compound	space group	case	functional	remark	result	observed
HfTiSe4	P21/m	-	PBEsol+U+D3(BJ)-ATM	without LO-TO splitting	highest Γ-point phonon frequency 286 1/cm	-
wurtzite MgO	P63mc	+1.12% shear strain between [1-100] and [11-20]	PBEsol	without LO-TO splitting	highest Γ-point phonon frequency 528 1/cm	unstrained MgO (rocksalt, Fm-3m): highest zone-centre phonon 401 cm⁻¹ (powder, IR absorption)
InZn2N	Cmcm, No. 63	-	PET-MAD-S 1.6 (machine-learned potential)	-	average volume per atom 16.0 Å³/atom	-
ordered Sn0.5Si0.5O2	P21212, No. 18	-	PBEsol+D3	doubtful: it includes the strain energy of another functional's geometry	ΔHf -2.17 eV per atom	-